DFT results

PBE0 run on InBAl3N5 (space group R3m) finished: calculated E_gap = 3.0 eV
DFT-r2SCAN run on orthorhombic Au2 Ge1 S1 Se2 (space group Imm2, No. 44) finished: DOS near EF (about ±0.2 eV) = 0.374 states/eV per atom
PET-MAD-S 1.6 (machine-learned potential) run on C54 TiGe2 (space group Fddd), -0.5% biaxial strain in the (001) plane (remark: without LO-TO splitting) finished: highest optical phonon frequency at Γ = 306 cm^-1
HSE12 run on orthorhombic Ga2 Pb1 S2 Se2 (space group Cccm, No. 66) finished: me* = 0.38 mₑ
DFT-PBEsol run on monoclinic In4 S3 Te1 (space group Pm, No. 6) finished: average distance from S to its 3 nearest neighbors = 2.569 angstrom, average distance from Te to its 3 nearest neighbors = 2.859 angstrom
optPBE-vdW run on monoclinic intermetallic VGa (space group P2₁/m, No. 11) finished: atomic volume = 14 A^3/atom
r2SCAN+rVV10 run on rhombohedral Cd2 Pb3 S2 Se3 (space group R3m, No. 160) finished: reciprocal of the direction-averaged inverse hole effective mass = 0.501 mₑ
DFT-PBEsol run on tetragonal Cl1 Lu1 O4 Sb2 (space group P4/mmm, No. 123), +2.4% (100) biaxial strain, out-of-plane dimension fixed (remark: doubtful: two programs disagree under PBEsol) finished: static εr = 55
DFT-r2SCAN run on orthorhombic ZnTe (zinc telluride) (space group Pmmn, No. 59) (remark: without LO-TO splitting) finished: highest optical phonon frequency at Γ = 201 cm^-1; vs observed: ZnTe (zinc blende, F-43m): highest zone-centre phonon 177 cm⁻¹ (single crystal, 300 K, off-resonance Raman)
PET-MAD-S 1.6 (machine-learned potential) run on ScAl3N4 (space group P3m1), +1% biaxial strain in the (0001) plane, other dimensions held finished: ΔE vs. the undeformed cell = 3.014 meV per atom, average in-plane normal stress (+ tensile, − compressive) = 4.159 GPa
rMS-RPBEl run on orthorhombic intermetallic CoPdAgIn (space group Pmmm, No. 47) finished: net magnetic moment μ = 0.4 μB/atom
r2SCAN+D3(BJ)-ATM run on NbTiC2 (space group P4/mmm) finished: product of resistivity and electron mean free path in the ab plane = 9.720 10⁻¹⁶ Ω m², ρλ product along [001] = 9.404 10⁻¹⁶ Ω m²
rev-vdW-DF2 run on BaSrZnAs2 (space group Cmc21) finished: atomic volume = 29 A^3/atom
rVV10 run on monoclinic ZnWSe₄ (zinc tungsten selenide) (space group C2/c, No. 15), at 1.5 gigapascals finished: DOS near EF (about ±0.4 eV) = 0.318 states/eV per atom
DFT-r2SCAN run on Co3CuAl2 (space group P4mm), +3% biaxial strain in the (001) plane finished: frequency of the lowest Γ-point optical mode (negative values denote imaginary frequencies) = 136.9 cm^-1
HISS run on rhombohedral As4 B1 Ga2 In1 (space group R3m, No. 160) (remark: doubtful) finished: calculated E_gap = 0.4 eV